AuPd$_{3}$ (#139); PW91; density of states within about 0.2 eV of the Fermi energy 1.397 states/eV per atom; average Fermi velocity 2.524 10⁵ m/s
Al2PAs (P3m1); HSE06@PBE; computed E$_{g}$ (direct) 2.632 eV
ordered Hf$_{0.25}$Ti$_{0.75}$Si (#6); PET-OMat-S (machine-learned potential); mean atomic volume 15.5 Å^3/atom
PtNi3Al4 (Pm), +3% uniaxial strain along [010], other dimensions held; PBEsol; density of states within about 0.2 eV of the Fermi energy 0.366 states/eV per atom; energy relative to the unstrained structure 9.552 meV per atom; σ$_{uniaxial}$ (tensile > 0) 7.930 GPa
Cs$_{2}$HgS$_{2}$ (#55), (010)-plane biaxial strain: +2.4%; PBEsol (remark: doubtful); directional harmonic mean hole mass ⟨1/m$_{h}$*⟩⁻¹ 3.656 mₑ
Sn$_{2}$NF (#31); optB88-vdW (remark: doubtful); lowest optical phonon frequency at Γ (imaginary shown as negative) 51.84 cm⁻¹
WC-type molybdenum mononitride (#187); r²SCAN; density of states within about 0.2 eV of the Fermi energy 0.533 states/eV per atom; average Fermi velocity 6.453 10⁵ m/s
ordered Sb$_{2}$Se$_{0.5}$S$_{0.5}$ (#156); LDA (remark: doubtful: it includes the strain energy of another functional's geometry); formation energy from the elements -0.10 eV atom⁻¹
YScGaN$_{3}$ (#44); BLYP; computed E$_{g}$ 1.11 eV
YPtBi (yttrium platinum bismuth) (#216), -1% axial strain in the [111] direction; PET-MAD-S 1.6+D3(BJ) (machine-learned potential); lowest optical phonon frequency at Γ (imaginary shown as negative) 114.5 cm⁻¹
AgI (silver monoiodide) (#216), (001)-plane biaxial strain: +1.5%; HSE06; computed E$_{g}$ (direct) 2.471 eV [experimental value: unstrained AgI (zincblende, F-43m): band gap 2.8 eV]
BaTaTe$_{3}$ (#194); PET-OMAD-S (machine-learned potential); elastic stiffness c44 8.10 GPa
GeZrSi$_{2}$O$_{8}$ (#38), under 1.5 GPa; PBE; computed E$_{g}$ 3.02 eV
CdHgO2 (P4/mmm); PBEsol; mean atomic volume 13.5 Å^3/atom [experimental value: CdHgO2 (C2/m): volume 15.04 Å³/atom (diffraction)]
ZnSiN2 (P-6m2); PBE (remark: without LO-TO splitting); top zone-centre optical mode 703 cm⁻¹
rock-salt zirconium(III) nitride; AM05; K$_{0}$ 270 GPa [experimental value: bulk modulus 248 GPa]
PbHfSi$_{3}$O$_{9}$ (#188); r²SCAN; volumetric mass density 5.334 g/cm3; mean nearest-neighbour distance 1.726 Å; a 6.632 Å; lattice parameter c 10.04 Å; mean Pb-site bond distance (CN = 6) 2.659 Å
Hf$_{2}$Ru$_{5}$N$_{7}$ (#12); r2SCAN+SOC (remark: doubtful: it includes the strain energy of another functional's geometry); formation energy from the elements -0.19 eV atom⁻¹
YNi$_{2}$Si$_{2}$ (#139); LDA+SOC; computed E$_{g}$ 0.00 eV
tetragonal strontium magnesium tungstate; LDA; mean atomic volume 11.9 Å^3/atom
Ge$_{2}$O$_{3}$H$_{2}$ (#148), under +1.5% shear between [11$\bar{2}$0] and [1$\bar{1}$00]; rev-vdW-DF2; directional harmonic mean hole mass ⟨1/m$_{h}$*⟩⁻¹ 2.683 mₑ; energy relative to the unstrained structure 0.077 meV per atom; τ 0.118 GPa
PtS$_{2}$ (platinum disulphide), ultrathin sheet, +4% equibiaxial in-plane strain; GFN1-xTB (tight binding); directional harmonic mean hole mass ⟨1/m$_{h}$*⟩⁻¹ 1.379 mₑ; energy relative to the unstrained structure 28.25 meV per atom; avg. in-plane σ$_{2D}$ (tension > 0) 2.831 N/m
Y$_{2}$Sc$_{2}$Al$_{3}$N$_{7}$ (#166), under +5.4% shear between [1$\bar{1}$00] and [0001]; PBE; computed E$_{g}$ (direct) 1.100 eV
ordered Si$_{0.375}$Ge$_{0.625}$ (#25), (100)-plane biaxial strain: -1.5%; PBEsol (remark: without LO-TO splitting); top zone-centre optical mode 479 cm⁻¹
Nb2C (Pbcn), on the lattice of Mo2C; PBE; computed E$_{g}$ 0.00 eV [experimental value: unstrained NbC0.5 (alloy, orthorhombic): band gap 0 eV (a metal, no gap)]
Ag$_{2}$CeAs$_{2}$ (#164); PET-OMat-S (machine-learned potential); G$_{Hill}$ 31.68 GPa; Young's modulus (Voigt–Reuss–Hill average) 83.34 GPa; elastic stiffness c11 133.7 GPa; elastic stiffness c12 47.36 GPa; elastic stiffness c13 51.10 GPa; elastic stiffness c33 111.9 GPa
TaMoIr3Co3 (Pm); r²SCAN; density of states within about 0.2 eV of the Fermi energy 0.534 states/eV per atom; spin polarization near E$_{F}$ 5.24 %; largest atomic spin magnetic moment 1.429 μB
PdAgCuSb (#156); PBEsol; density of states within about 0.2 eV of the Fermi energy 0.405 states/eV per atom; ħω_p (directional average) 6.715 eV; ω$_{p}$ (basal plane) 6.902 eV; free-carrier plasma energy in the c direction 6.326 eV; product of resistivity and electron mean free path, averaged over directions 9.888 10⁻¹⁶ Ω m²; ρ$_{0λ}$ within the basal plane 9.099 10⁻¹⁶ Ω m²
Cu$_{5}$CdVO$_{6}$ (#9); r²SCAN; largest atomic spin magnetic moment 1.000 μB
ordered GeS$_{0.5}$Te$_{0.5}$ (#123); revTPSS; mean atomic volume 23.2 Å^3/atom
ordered GaTe$_{0.5}$Se$_{0.5}$ (#160), (0001)-plane biaxial strain: -1%; PBE+D3(BJ); lattice strain Δd/d$_{0}$ of the (0001) planes 0.722 %
YNi$_{4}$In$_{8}$ (#139); PBE; net magnetic moment μ 0.00 μB/atom